DFT results

Zr2WReS8 (Pmm2), +4.5% shear strain between [100] and [001]
functional: r2SCAN+rVV10
computed band gap: 0.00 eV

zincblende BeS (F-43m)
functional: WC
computed band gap: 2.92 eV
measured: band gap = 5.5 eV

monoclinic Ni2Pd8Ga (C2/m), ferromagnetic (110) planes stacked antiferromagnetically
functional: DFT (PBEsol)
computed band gap: 0.00 eV

Ba2WO5 (Pnma)
functional: DFT (PBEsol)
computed band gap: 2.80 eV
measured: band gap = 3.9 eV (powder, UV-vis diffuse reflectance)

rhombohedral Sn4P5N3 (R3)
functional: r2SCAN meta-GGA
computed band gap: 0.00 eV

monoclinic ZnCdSbN3 (Cm)
functional: r2SCAN meta-GGA
computed band gap: 0.27 eV

pyrochlore Bi2Ir2O7, under uniaxial strain of +1.6% in the [111] direction
functional: HLE17
computed band gap: 0.00 eV
measured: unstrained Bi2Ir2O7 (Fd-3m): band gap = 0 eV (a metal, no gap)

rhombohedral V2Cr3Ru (R-3m)
functional: DFT (PBEsol)
computed band gap: 0.00 eV